Simulation summary

## Mg2Ni3Si (magnesium nickel silicide) [R-3m]
LDA (VWN)+SOC results
density of states within about 0.2 eV of the Fermi energy: 0.388 states/eV per atom

## potassium monouranate (K2UO4) [I4/mmm]
GGA-PBEsol results
remark: without LO-TO splitting
highest optical phonon frequency at Γ: 684 cm-1

## MgY2ZrN4 (magnesium yttrium zirconium nitride) [I-42m]
HSE results
stiffness matrix element C13: 108.5 GPa
stiffness matrix element C33: 147.3 GPa
stiffness matrix element C44: 61.70 GPa
VRH Poisson's ratio: 0.349
polycrystalline longitudinal elastic wave velocity vl: 6.255 km/s
isotropic aggregate VS: 3.008 km/s

## CuHg2GaSe4 (copper mercury gallium selenide) [I-4], +0.75% [110]/[001] shear strain
GGA-PBEsol results
lowest zone-center optical phonon frequency (negative if imaginary): 29.65 cm-1

## BiSn3Cd2Au4Sb2 [I-42m]
DFT-LDA results
remark: doubtful
density of states within about 0.4 eV of the Fermi energy: 0.362 states/eV per atom

## BaSrCuZn intermetallic [R3m], lattice fixed to that of BaSrPtZn
GGA-PBEsol results
electrical resistivity at 300 K: 31 μΩ-cm

## Ni3SnN (nickel tin nitride) [Pm-3m], +3% equibiaxial strain in (111), other strain components zero
LAK results
density of states within about 0.2 eV of the Fermi energy: 0.664 states/eV per atom
strain energy: 23.28 meV atom⁻¹
average in-plane normal stress (+ tensile, − compressive): 8.905 GPa

## LaZnGa intermetallic [P4/nmm]
HSE results
average volume per atom: 24 Å3/atom

## GaIn3PSb3 [Amm2]
r²SCAN results
density of states within about 0.4 eV of the Fermi energy: 0.096 states/eV per atom

## Ta2WVS8 (tantalum tungsten vanadium sulfide) [Pmm2]
r2SCAN+D3(BJ) results
remark: without LO-TO splitting
highest optical phonon frequency at Γ: 412 cm-1

## Zn5Hg3S5Se3 [P3m1], -2.4% isotropic strain within the (0001) plane
r²SCAN results
strain energy: 9.241 meV atom⁻¹
average in-plane normal stress (+ tensile, − compressive): -2.725 GPa

## CaSr2SbBr2Cl [P4/mmm]
DFT-LDA results
remark: doubtful: it includes the strain energy of another functional's geometry
formation enthalpy: -2.0 eV atom⁻¹

## Na2ThAs2 (sodium thorium arsenide) [P-3m1]
PBEsol+D4+SOC results
formation enthalpy: -0.8 eV atom⁻¹

## Cs2TeSOF4 [Cm]
GGA-PBEsol results
average volume per atom: 22 Å3/atom

## MgCd2S3 (magnesium cadmium sulfide) [I-4m2]
r²SCAN results
lattice parameter a: 4.111 angstrom
c-axis length: 17.36 angstrom
D_calc: 3.909 g/cm3
average nearest-neighbor distance: 2.498 angstrom

## MoRu4Co intermetallic [R3], -0.8% isotropic strain within the (0001) plane
r2SCAN+rVV10 results
density of states within about 0.2 eV of the Fermi energy: 1.159 states/eV per atom
strain energy: 3.286 meV atom⁻¹
average in-plane normal stress (+ tensile, − compressive): -5.119 GPa

## LiMgPtSn [F-43m]
GGA-PBEsol results
average volume per atom: 17 Å3/atom
experiment: volume 16.36 Å³/atom (diffraction)

## Al2GaBN4 [I-4], -3% isotropic strain within the (001) plane
GGA-PBEsol results
average volume per atom: 9 Å3/atom

## Pd4Ge [Cmmm]
PET-OMat-S (machine-learned potential) results
Voigt–Reuss–Hill shear modulus: 43.18 GPa
Young's modulus (Voigt–Reuss–Hill average): 117.8 GPa
VRH Poisson's ratio: 0.364
polycrystalline longitudinal elastic wave velocity vl: 4.450 km/s
isotropic aggregate VS: 2.061 km/s
Debye temperature ΘD from the average sound velocity: 272.7 K

## CoGa2 intermetallic [P4/mmm]
r²SCAN results
density of states within about 0.4 eV of the Fermi energy: 0.486 states/eV per atom
Drude plasma energy ħω_p averaged over directions: 5.904 eV
ħω_p,ab: 6.392 eV
intraband plasma frequency ωp (E ∥ c): 4.780 eV
mean ρ0 × λ over crystal directions: 9.465 10⁻¹⁶ Ω m²
ab-plane ρ × λ: 7.837 10⁻¹⁶ Ω m²

## w-boron nitride
optPBE-vdW results
calculated smallest valence-to-conduction band gap at the same k-point: 8.315 eV
experiment: BN (hexagonal layered, P63/mmc): smallest direct gap 6.36 eV (film, 300 K, photocurrent excitation spectroscopy)

## Al3B2Sb5 [Imm2]
GGA-PBEsol results
formation enthalpy: 0.2 eV atom⁻¹

## SrBO3 [P1]
HSE results
calculated smallest valence-to-conduction band gap at the same k-point: 6.328 eV

## Zn7Se6Te [Imm2]
Stillinger-Weber (force field) results
incompressibility: 69 GPa

## Pd2CuAl intermetallic [P4/mmm]
SevenNet-l3i5 (machine-learned potential) results
formation enthalpy: -0.6 eV atom⁻¹

## In2CrN3 (indium chromium nitride) [C2/m]
PET-OMat-S (machine-learned potential) results
Debye temperature ΘD from the average sound velocity: 513.7 K

## Mg3Te2S [Cc]
r²SCAN results
remark: without LO-TO splitting
highest optical phonon frequency at Γ: 316 cm-1

## MgCdIn4O8 (magnesium cadmium indium oxide) [F-43m]
GW (G0W0@r2SCAN) results
calculated Eg: 2.9 eV

## ZrSi2CGe2 [Imm2], -1.5% isotropic strain within the (100) plane
PET-OMat-S (machine-learned potential) results
average volume per atom: 19 Å3/atom

## SnPbS4 [P21/c]
r²SCAN results
formation enthalpy: -0.3 eV atom⁻¹

## CsYS2 [P63/mmc]
HSE results
calculated Eg: 3.1 eV

## CaY2SbN [P4/mmm]
r2SCAN+SOC results
density of states within about 0.2 eV of the Fermi energy: 0.587 states/eV per atom